Ba3Fe2O6 (I4/mmm)
functional: r2SCAN meta-GGA
largest local magnetic moment (spin contribution): 3.880 μB

BiCrO3 (R32), -1% uniaxial strain along [0001]
functional: PBE0
largest local magnetic moment (spin contribution): 2.475 μB
measured: unstrained BiCrO3 (C2/c): ordered moment = 2.55 μB (for Cr, by neutron diffraction)

BaFe2S4 (P6322), -1% uniaxial strain along [11-20]
functional: DFT (PBEsol)
largest local magnetic moment (spin contribution): 2.690 μB
E(ε) − E(0): 0.392 meV atom⁻¹
uniaxial stress (tension positive): -0.430 GPa

MnSe2O6 (P21/c)
functional: r2SCAN meta-GGA
largest local magnetic moment (spin contribution): 2.856 μB

La2RuAlO6 (I4/m), +2.4% uniaxial strain along [001]
functional: HSE03
remark: doubtful: the cells may be in different spin or electronic states, so their differences needn't come from the stated change
largest local magnetic moment (spin contribution): 0.634 μB

FeTe, sheet, on the lattice of FeSe
functional: r2SCAN meta-GGA
largest local magnetic moment (spin contribution): 2.666 μB

CrF2 (P2_1/c)
functional: PBEsol+U
largest local magnetic moment (spin contribution): 3.110 μB
measured: ordered moment = 3.96 μB (distorted rutile, for Cr)

BaSrMnWO6 (F-43m), at 16 GPa
functional: DFT (PBEsol)
largest local magnetic moment (spin contribution): 1.292 μB

Cu2NiSe3 (P-6m2), at 6 GPa
functional: DFT (PBEsol)
remark: doubtful: the smearing may have much effect on the result
largest local magnetic moment (spin contribution): 0.000 μB

Ti2Cl3I3 (Amm2)
functional: r2SCAN meta-GGA
largest local magnetic moment (spin contribution): 0.059 μB

Mg2VMn2O8 (Pmn2_1)
functional: r2SCAN meta-GGA
largest local magnetic moment (spin contribution): 2.940 μB

Ni
functional: PW91
remark: doubtful
largest local magnetic moment (spin contribution): 0.012 μB
measured: ordered moment = 0.6 μB (for Ni, reduced to saturation at 0 K)

Mo2FeCo3Ga2 (Pn-3m)
functional: DFT (PBE)
largest local magnetic moment (spin contribution): 1.370 μB

CdCr2S4 thiospinel, spins ferromagnetic
functional: DFT (PBE)
largest local magnetic moment (spin contribution): 3.091 μB
measured: CdCr2S4 (normal cubic spinel, Fd-3m): ordered moment = 3 μB (single crystal, for Cr, 2 K, SQUID magnetometry)

Li2FeCl4 (Cmmm)
functional: r2SCAN+rVV10
largest local magnetic moment (spin contribution): 3.524 μB

Ta2V3Cu (P63/mmc)
functional: DFT (PBE)
largest local magnetic moment (spin contribution): 0.000 μB